DFT results

crystal  symmetry  functional  ΔH<sub>f</sub> [eV per atom]  observed
LiCaN  R-3m  r2SCAN  -0.7  LiCaN (Pnma): formation enthalpy = -217 kJ/mol, or -0.749 eV/atom (powder, high-temperature oxide melt drop solution calorimetry)
ScCoH<sub>6</sub>  R-3m  PBEsol  -0.2  -